formula  symmetry  case  functional  volume [Å³/atom]  experiment
hexagonal indium nitride  -  +0.5% equibiaxial strain in (11-20)  GFN1-xTB (tight binding)  17.5  unstrained InN (P63mc): volume 15.39 Å³/atom (diffraction)
LuCuH2F2  No. 160  -  PBE+D3(BJ)  13.0  -
CoPt2Ni  Cmmm  -  PBE  13.5  -
CSi3  No. 12  -  PBE  15.7  -
Ba2TiSnO6  No. 123  at 5 GPa  PET-OMAD-S (machine-learned potential)  12.9  -
CuMnSb  I-4m2  +2% biaxial strain in the (001) plane  MACE-MPA-0 (machine-learned potential)  19.4  -
ordered In0.5Ga0.375Al0.125N  No. 6  -  MACE-MPA-0 (machine-learned potential)  13.6  -
Hg3SeTe2  P3m1  -  PBE  34.8  -
Ag2CuSn  P3m1  at 6 GPa  LDA  16.2  -
beta-quartz silica  -  -  r²SCAN  13.6  volume 13.23 Å³/atom (diffraction)
wurtzite beryllium selenide  -  -  PBE  17.4  -
ordered TiW0.5Mo0.5Al6  No. 139  at 9 GPa  PET-MAD-S 1.6 (machine-learned potential)  14.1  -
Ga2TeSe  Fmmm  -  PET-OMAD-S (machine-learned potential)  24.4  -
LiFe2ZnAs2  No. 51  -  PBEsol  13.9  -
In2AlPSb2  No. 12  at 6 GPa  PET-MAD-S 1.6 (machine-learned potential)  22.9  -
Ba3ZrNb2O9  P4/mmm  -  PBEsol  14.0  -